DFT results

| Crystal | Space group | Case | experiment | Method | Remark | Result |
|---|---|---|---|---|---|---|
| Ta<sub>3</sub>AlC<sub>2</sub> | #194 | uniaxial strain ε = -2% along [1-100] | unstrained Ta3AlC2 (P63/mmc): volume = 13.32 Å³/atom (293 K, diffraction) | PBE | - | average volume per atom 13.2 Å^3/atom |
| Y<sub>4</sub>InN<sub>5</sub> | #166 | - | - | PET-OMat-S (machine-learned potential) | without LO-TO splitting | top zone-centre optical mode 551 cm⁻¹ |
| KYZr<sub>2</sub>O<sub>6</sub> | #38 | - | - | HSEsol | - | calculated E<sub>g</sub>^dir 5.668 eV |
| Sc<sub>2</sub>Ge<sub>2</sub>Se<sub>5</sub> | #164 | - | - | r²SCAN+rVV10 | without LO-TO splitting | top zone-centre optical mode 286 cm⁻¹ |
| WMoS<sub>4</sub> | #6 | +1.5% isotropic strain within the (001) plane | - | PBE+D3(BJ) | - | static dielectric constant κ 12.8 |
| GeSi<sub>3</sub> | #160 | under biaxial strain of +2% in the (0001) plane, other dimensions fixed | Si0.75Ge0.25 (diamond-type random alloy, Fd-3m): highest zone-centre phonon = 502 cm⁻¹ (film, 300 K, Raman scattering) | Tersoff (force field) | without LO-TO splitting | top zone-centre optical mode 492 cm⁻¹ |
| GeSnO3 | Amm2 | - | - | r2SCAN | - | CBM effective mass 0.35 m_0 |
| epsilon-Cu<sub>3</sub>Sn | #59 | +1.2% isotropic strain within the (001) plane | unstrained Cu3Sn (Pmmn): volume = 14.05 Å³/atom (diffraction) | r²SCAN+rVV10 | - | average volume per atom 14.0 Å^3/atom |
| ReVS4 | P-6m2 | - | - | r²SCAN+rVV10 | - | D(E) averaged from about 0.2 eV below to about 0.2 eV above E<sub>F</sub> 0.892 states/eV per atom |
| GeSnC2 | P-6m2 | - | - | GW (G0W0@PBE) | - | calculated band-gap energy 1.43 eV |
| HfZr3Se8 | R-3m | - | - | r²SCAN+rVV10 | - | D(E) averaged from about 0.4 eV below to about 0.4 eV above E<sub>F</sub> 0.309 states/eV per atom |
| Mg<sub>2</sub>Co<sub>3</sub>Ni<sub>3</sub>C<sub>2</sub> | #99 | - | - | PET-OMat-S (machine-learned potential) | - | lowest optical phonon frequency at Γ (imaginary shown as negative) 111.5 cm⁻¹ |